crystal, symmetry, experimental value, functional, calculated VBM–CBM gap [eV]
SrO3, #41, -, HSE06, 4.5
parkerite-type Ni3Bi2S2, -, "band gap = 0 eV (a metal, no gap)", r2SCAN+rVV10, 0.0